First-principles data

* Cu2ScInS4 in P2221: PBEsol average electron effective mass 0.27 m₀
* In2 S1 Sn1 in Pmn2₁, no. 31: PBEsol volume per atom 30.3 Å3/atom
* Ba1 O6 Rh1 Se1 in P312, no. 149, at the lattice parameters of BaRhTeO₆: optPBE-vdW magnetic moment per atom 0.11 Bohr magnetons per atom
* Au1 Pt5 in P4/mmm, no. 123: HSE06 volume per atom 15.5 Å3/atom
* MnCu3Zn4 in P4/mmm: MACE-MPA-0 (machine-learned potential) E_form -0.06 eV atom⁻¹
* SnGeSi6 in C2, C2 order: rev-vdW-DF2 (remark: doubtful: it includes the strain energy of another functional's geometry) energy relative to the ordered I4̄ structure -1.930 meV atom⁻¹
* In3 S4 in C2/m, no. 12: HSE12s volume per atom 23.0 Å3/atom; vs experimental value: In3 S4 (Fd-3m): volume 22.02 Å³/atom (diffraction)
* Y3Co3In in Cmcm: MACE-MPA-0 (machine-learned potential) B0 79 GPa
* Au1 Ni5 Pt4 in P4/mmm, no. 123: EAM (force field) lowest ω_opt(Γ) (< 0 if imaginary) 38.80 cm-1
* ordered MoReS₃.₅Se₀.₅ in P3m1, no. 156, at p = 1.5 GPa: HSE06+D3(BJ) calculated band gap 0.00 eV
* CS2 in Cmce, at 0.5 GPa: HSE06+D3 volume per atom 26.7 Å3/atom
* B1 Lu1 P1 Ru2 in Cmcm, no. 63: PBEsol E_form -0.71 eV atom⁻¹
* gamma-SeO2 in Pmc21: HSEsol calculated minimum direct energy gap 5.181 eV
* S1 Te1 V1 in I2₁2₁2₁, no. 24, at the lattice parameters of SnSTe: r2SCAN near-Fermi-level density of states (DOS, window half-width ≈ 0.2 eV) 0.569 states/eV per atom, spin polarisation in the vicinity of the Fermi level 99.99 %, maximum site-projected spin moment 1.479 μB
* Ga1 Na1 O4 Pb2 in I4̄2m, no. 121: HSE06 average electron effective mass 0.54 m₀
* Mg4Se3S in P-43m: r2SCAN VRH Poisson's ratio 0.342, vL (polycrystal) 5.062 km s⁻¹, aggregate shear-wave velocity VS 2.478 km s⁻¹, Debye temperature derived from elastic moduli 282.1 K
* Ru4 Ti3 V1 in P4/mmm, no. 123: MACE-MPA-0 (machine-learned potential) lowest ω_opt(Γ) (< 0 if imaginary) 83.95 cm-1
* ordered Sn₀.₇₅Ge₀.₂₅O₂ in Immm, no. 71, -1.6% equibiaxial strain in (001): HSE06 volume per atom 11.0 Å3/atom
* Al1 Cr2 Lu1 O6 in R3, no. 146: WC magnetic moment per atom 0.60 Bohr magnetons per atom
* Au2 Se3 Si1 in Cmc2₁, no. 36: PET-OMAD-S (machine-learned potential) B0 18 GPa
* Te2 V1 in R3m, no. 160, at p = 0.5 GPa: LDA mean magnitude of the group velocity on the Fermi surface 2.128 10⁵ m/s
* Al1 Co1 Ge1 in P4/nmm, no. 129: MACE-MPA-0 (machine-learned potential) volume per atom 15.0 Å3/atom
* Mg1 O3 Pt1 in P6₃22, no. 182: MACE-MPA-0 (machine-learned potential) lowest ω_opt(Γ) (< 0 if imaginary) 150.7 cm-1
* O7 Sc2 Ti2 in Fd3̄m, no. 227, at p = 16 GPa: r2SCAN volume per atom 10.1 Å3/atom